Li2BiNbO6 [R-3] was studied in GGA-PBE, where its electron band mass equals 0.70 m0.

Within PBE0, B1 lithium chloride is found to have a computed E_g (direct) of 8.372 eV. In experiments on it, the band gap is 9.4 eV (NaCl structure).

Al₄Ga₃P₅As₂ [R3m] was studied in GGA-PBEsol, where its V/N equals 21.0 Å3/atom.

Within WC, Na₅LiS₆ [Amm2] (biaxial ε_∥ = +1.6%, (010) plane) is found to have a computed E_g (direct) of 1.425 eV.

niggliite (PtSn) (-1% uniaxial strain parallel to [112̄0]) was studied in optB88-vdW, where its V/N equals 21.5 Å3/atom. In the lab, unstrained PtSn (P63/mmc) shows a volume of 19.91 Å³/atom (diffraction).

Ca6SnO8 [Fm-3m] was studied in SevenNet-0 (machine-learned potential), where its V/N equals 14.8 Å3/atom.

Zn₃SiO₅ [P4/nmm] (biaxial ε_∥ = +0.5%, (001) plane) was studied in GGA-PBE, where its cell parameter a equals 6.498 Å, its cell length c equals 4.712 Å, its mass per unit volume equals 5.077 g/cm^3, its average nearest-neighbor distance ⟨d_NN⟩ equals 1.813 Å, its shortest bond length from Zn to its first coordination sphere equals 1.914 Å and its maximum distance from Zn to its first-shell neighbors equals 2.396 Å.

Within PET-MAD-S 1.6 (machine-learned potential), GaS (gallium(II) sulfide) [R3̄m] (remark: doubtful: it includes the strain energy of another functional's geometry) is found to have an enthalpy of formation of -0.80 eV per atom. In experiments on GaS (P63/mmc), the formation enthalpy is -46.4 kcal/mol, or -1.01 eV/atom (298 K, combustion calorimetry).